V3S3SeTe2 (space group Cm)
functional: r²SCAN+D3(BJ)
largest spin moment on one atom: 1.043 μB

Ir2Rh (space group Immm)
functional: r2SCAN
density of states within about 0.2 eV of the Fermi level: 0.962 states/eV per atom
mean Fermi velocity: 5.573 10⁵ m/s
shear modulus (Hill average): 211.9 GPa
Young's modulus (Hill average): 528.2 GPa
Poisson's ratio (Hill average): 0.247
longitudinal speed of sound in a polycrystal: 5.738 km/s

thortveitite-type scandium disilicate, -3% biaxial strain in the (100) plane
functional: PET-OMat-S (machine-learned potential)
volume: 11.4 Å³ per atom
observed: unstrained Sc2Si2O7 (C2/m): volume = 11.47 Å³/atom (diffraction)

SrZn2GeP (space group I4mm)
functional: BEEF-vdW
density of states within about 0.2 eV of the Fermi level: 0.198 states/eV per atom

Sc2HfN3 (space group I4/mmm)
functional: MN15-L
density of states within about 0.2 eV of the Fermi level: 0.160 states/eV per atom

MoPt2-type VPt2 (space group Immm), +2% biaxial strain in the (001) plane
functional: PBEsol
remark: without LO-TO splitting
highest zone-center phonon frequency: 207 cm⁻¹

YTiP2 (space group R-3m)
functional: rMS-RPBEl
formation energy: -1.34 eV per atom

copper thiophosphate (space group Pmn21), -0.8% biaxial strain in the (001) plane
functional: r2SCAN
static dielectric constant: 9.9

lanthanum ditelluride (space group C2/m), +1.5% uniaxial strain along [100]
functional: r2SCAN
calculated smallest direct gap: 1.237 eV

Zr2In2N (space group R-3m)
functional: PET-MAD-S 1.6 (machine-learned potential)
lowest optical phonon at the zone centre (negative if imaginary): 55.85 cm⁻¹

fluorite-type PtSn2, -2.4% biaxial strain in the (110) plane
functional: r2SCAN
volume: 22.3 Å³ per atom
observed: unstrained PtSn2 (Fm-3m): volume = 22.19 Å³/atom (diffraction)

CuAu (space group P-3m1), on the lattice of PtAu
functional: r2SCAN
density of states within about 0.2 eV of the Fermi level: 0.289 states/eV per atom
mean Fermi velocity: 11.27 10⁵ m/s
Drude plasma energy (mean over directions): 7.854 eV
Drude plasma energy (in the basal plane): 8.857 eV
Drude plasma energy (along c): 5.309 eV
resistivity times mean free path, ρλ (mean over directions): 9.238 10⁻¹⁶ Ω m²